{"compound": "cubic HfRe", "space_group": "Pm-3m", "method": "DFT-PBEsol", "elastic Debye temperature [K]": 286.6}
{"compound": "rhombohedral GaGeAs", "space_group": "R-3m", "method": "DFT-r2SCAN", "lowest optical phonon at the zone centre (negative if imaginary) [cm⁻¹]": 52.18}
{"compound": "Al6PAs5", "space_group": "P3m1", "method": "DFT-PBEsol", "transverse speed of sound in a polycrystal [km/s]": 3.344, "elastic Debye temperature [K]": 393.2}
{"compound": "monoclinic strontium tungstate", "space_group": "P2/c", "method": "DFT-PBEsol", "bulk modulus [GPa]": 87, "observed": "SrWO4 (scheelite, I41/a): bulk modulus 63 GPa (powder, ADXRD in diamond-anvil cell)"}
{"compound": "cubic Ca6SnO8", "space_group": "Fm-3m", "method": "DFT-PBEsol", "formation energy [eV per atom]": -2.84}
{"compound": "orthorhombic carbon subsulfide", "space_group": "Cmce", "system": "at 1 GPa", "method": "HSE06+D3", "longest distance from S to its first shell of neighbours [Å]": 1.541, "change in volume [%]": -12.88}
{"compound": "monoclinic tritin tetroxide", "space_group": "P21/c", "system": "under biaxial strain of +3.6% in the (100) plane", "method": "rVV10", "remark": "without LO-TO splitting", "highest zone-center phonon [cm⁻¹]": 603, "observed": "Sn3O4 (monoclinic, P21/c): highest zone-centre phonon 700 cm⁻¹ (film, 295 K, Raman)"}
{"compound": "trigonal ordered TiTa0.5Nb1.5", "space_group": "P3m1", "method": "DFT-r2SCAN", "resistivity times mean free path, ρλ (along c) [10⁻¹⁶ Ω m²]": 6.745}